Computed values

[DFT-PBEsol] RhNiPt2Al4 in No. 44, uniaxially strained by -0.8% along [010]: density of states within about 0.4 eV of the Fermi level = 0.423 states/eV per atom
[DFT-PBEsol] NpOSe in No. 129, uniaxially strained by +2.4% along [100]: lattice constant c = 6.796 Å, density = 10.94 g/cm³, mean distance to the nearest neighbour = 2.518 Å, shortest distance from Se to its first shell of neighbours = 3.015 Å, longest distance from Se to its first shell of neighbours = 3.236 Å, mean transverse strain = -0.717 % [experiment: unstrained NpOSe (P4/nmm): a = 3.873, c = 6.924 Å (100 K, diffraction)]
[DFT-PBEsol] Au2In5 in No. 12: mean distance from the Au site to its 6 nearest neighbours = 2.818 Å
[OFR2] Ag2O3 in Fdd2, +1% biaxial strain in the (100) plane: calculated smallest direct gap = 0.638 eV
[r2SCAN+rVV10] PdTeO3 in P21/m, +1% biaxial strain in the (001) plane: longest distance from Te to its first shell of neighbours = 1.961 Å, strain normal to the (001) plane = -0.859 %
[DFT-r2SCAN] rhombohedral LaCuO3: reflectance at 589 nm = 43.42 %, refractive index at 589 nm = 1.219, extinction coefficient at 589 nm = 1.922, refractive index at 193 nm = 1.964, extinction coefficient at 193 nm = 1.051
[DFT-r2SCAN] CoAg2AuIn2 in No. 156: density of states within about 0.2 eV of the Fermi level = 0.281 states/eV per atom, spin polarisation near the Fermi level = -14.53 %, largest spin moment on one atom = 1.890 μB
[TM] Ge3Si2C in No. 8, (001) plane strained biaxially by +2%: density of states within about 0.2 eV of the Fermi level = 0.075 states/eV per atom
[DFT-r2SCAN] Cu5Au5Sn2 in No. 3: lattice constant a = 5.405 Å, lattice constant b = 4.711 Å, lattice constant c = 7.489 Å, density = 13.45 g/cm³, mean distance to the nearest neighbour = 2.708 Å, β of the conventional cell = 94.26 °
[DFT (LDA)] Fe4TiSi3 in No. 123, +2% biaxial strain in (001), no Poisson relaxation: density of states within about 0.2 eV of the Fermi level = 0.301 states/eV per atom
[SevenNet-l3i5 (machine-learned potential)] Ru3Ni3Ge2Si2 in No. 8, (010) plane strained biaxially by -1%: energy relative to the unstrained cell = 1.101 meV/atom, mean in-plane stress, positive in tension = -1.251 GPa
[DFT-r2SCAN] PbSnSb2O8 in No. 12: volume = 14.0 Å³/atom